DFT results

Calculations on Y3Zn2Ga in P-3m1 with DFT-LDA yield an average DOS within approximately ±0.2 eV of the Fermi level of 0.957 states/eV per atom.

With PET-OMat-S+D3(BJ) (machine-learned potential), we obtain for ScYN₂ in Pmmn ((001) biaxial strain, ε = -0.75%) an energy relative to the unstrained structure of 1.831 meV atom⁻¹ and a mean in-plane stress σ∥ (positive = tensile) of -3.089 GPa.

With WC, we obtain for potassium azide (KN₃) in R3̄m (remark: doubtful: it includes the strain energy of another functional's geometry) a formation enthalpy of -0.19 eV atom⁻¹. In experiments on KN3 (I4/mcm), the formation enthalpy is -1.7 kJ/mol (298 K, tabulated standard enthalpy of formation).

Calculations on AlRuNb in P6̄m2 with SCAN yield an average DOS within approximately ±0.2 eV of the Fermi level of 0.751 states/eV per atom and an average band velocity magnitude at EF of 4.466 10⁵ m/s.

Calculations on InPtCd in F4̄3m with MGGAC yield an average DOS within approximately ±0.4 eV of the Fermi level of 0.408 states/eV per atom.

Calculations on rocksaline MoMgN₂ ((101̄0) biaxial strain, ε = -4.5%) with hybrid DFT (HSE06) yield a calculated minimum direct band gap of 1.981 eV.

With DFT (r2SCAN), we obtain for CdNi₂Ba in R3̄m a density of 6.661 g cm⁻³, an average nearest-neighbor distance ⟨dNN⟩ of 2.652 Å, a cell length a of 4.435 Å, a c-axis length of 16.12 Å and an average Ni-site bond length (7 nearest neighbors) of 2.628 Å.

With SevenNet-l3i5 (machine-learned potential), we obtain for SC16 gallium arsenide (+3% [001] uniaxial strain) an energy relative to the unstrained structure of 4.477 meV atom⁻¹ and an applied uniaxial stress (σ > 0 for tension) of 2.193 GPa.

Calculations on Ru2CoCu in R-3m with DFT (PBEsol) yield a formation enthalpy of 0.22 eV atom⁻¹.

Calculations on Cs2RbAgF4 in Immm with DFT (PBEsol) yield a formation enthalpy of -2.19 eV atom⁻¹.

Calculations on Ga4GeAs2Se in I-42m with hybrid DFT (HSE06) yield a calculated energy band gap of 1.20 eV.

With MACE-MPA-0 (machine-learned potential), we obtain for Ga2Al3P3As2 in R3m a lowest Γ-point phonon frequency excluding acoustic modes (imaginary reported as negative) of 50.44 cm^-1.

Calculations on ordered MgSb₁.₂₅As₀.₇₅ in P1 with DFT (r2SCAN) yield a hole conductivity effective mass (directional harmonic mean) of 0.717 m0, a highest Γ-point phonon frequency of the simulation cell of 290.3 cm^-1 and an energy of mixing ΔE_mix (reference states: MgSb₂ and MgAs₂, both in space group Pna21) of 9.426 meV atom⁻¹.

Calculations on ZnCu₂GeSeSTe₂ in Cm with DFT (PBEsol) yield a formation enthalpy of -0.24 eV atom⁻¹.

With hybrid DFT (HSE06), we obtain for Al₃BN₂P₂ in P4̄m2 ((001) biaxial strain, ε = +2.4%) an average volume per atom of 13.1 A^3/atom.

Calculations on PdWHf₂ in P4/mmm with BEEF-vdW (remark: without LO-TO splitting) yield a highest phonon wavenumber at q = 0 (without LO–TO splitting) of 167 cm^-1.

Calculations on Zn₃Hg₂SSe₄ in R3m ((112̄0) biaxial strain, ε = +2.4%) with hybrid DFT (HSE06) yield a calculated energy band gap of 0.60 eV.

Calculations on AsSe₄SF in P1 with DFT-LDA (remark: doubtful: it includes the strain energy of another functional's geometry) yield an energy of mixing ΔE_mix (reference states: AsS₅F and AsSe₅F, both in space group P1) of 8.501 meV atom⁻¹.

With SevenNet-l3i5 (machine-learned potential), we obtain for ZrAu₃NaTe₄ in P4̄3m an average volume per atom of 32.6 A^3/atom.

Calculations on Rh₄FeGe₃ in P4/mmm (constrained to the FeCo₄Ge₃ lattice) with rev-vdW-DF2 yield a magnetic moment per atom of 0.41 μB/atom.

Calculations on AlTl₂La₃ in C2/m with hybrid DFT (HSE06) yield an average volume per atom of 30.2 A^3/atom.

Calculations on Li₂SrGeS₂Se₂ in C2 ((001) biaxial strain, ε = +1%) with RS-DDH yield a calculated energy band gap of 3.02 eV.

Calculations on ordered Mg₀.₂₅Hg₀.₇₅Te in P4̄3m with hybrid DFT (HSE06) (remark: doubtful: differences from other cells or methods may come from unequal k-meshes, smearings or other settings) yield a calculated energy band gap of 0.73 eV.

Calculations on BiLu₂AsO₈ in C2 ((001) biaxial strain, ε = -1.2%) with DFT (r2SCAN) yield an out-of-plane strain normal to (001) of 1.075 %.

With mBEEF, we obtain for In₄Rb₂IClBr₄ in Cmmm a formation enthalpy of -1.17 eV atom⁻¹.

Calculations on molybdenum trichloride (MoCl₃) in R3̄c with DFT (PBEsol) (remark: not the ground state) yield a lowest Γ-point phonon frequency excluding acoustic modes (imaginary reported as negative) of 102.1 cm^-1.

Calculations on beta-gallium oxide in C2/m ((100) biaxial strain, ε = -2.4%) with hybrid DFT (HSE06) yield a calculated minimum direct band gap of 4.328 eV. As measured, unstrained Ga2O3 (β, monoclinic, C2/m) has a smallest direct gap of 4.76 eV.

Calculations on InSc₂YN₄ in Cmmm ((001) biaxial strain, ε = +1%) with PET-OMAD-S (machine-learned potential) (remark: without LO-TO splitting) yield a highest phonon wavenumber at q = 0 (without LO–TO splitting) of 612 cm^-1.

With RPA@PBEsol, we obtain for RhNa₂ in Fm3̄m (remark: doubtful: it includes the strain energy of another functional's geometry) a formation enthalpy of 0.76 eV atom⁻¹.

With LDA+U, we obtain for CrAuO₂ in P6₃/mmc (remark: not the ground state; without LO-TO splitting) a highest phonon wavenumber at q = 0 (without LO–TO splitting) of 699 cm^-1.

With MACE-MPA-0 (machine-learned potential), we obtain for Cu₂GeSSe₂ in Cmc2₁ ((010) biaxial strain, ε = +2.4%) an energy relative to the unstrained structure of 7.241 meV atom⁻¹ and a mean in-plane stress σ∥ (positive = tensile) of 2.239 GPa.

Calculations on NbSiAs in P4/nmm with DFT (PBEsol) yield an average DOS within approximately ±0.2 eV of the Fermi level of 0.197 states/eV per atom, an intraband plasma frequency ωp (isotropic average) of 2.025 eV, a ħω_p,ab of 2.101 eV, a ⟨ρλ⟩ (orientational average) of 50.43 10⁻¹⁶ Ω m² and a resistivity–mean free path product in the basal plane of 45.90 10⁻¹⁶ Ω m².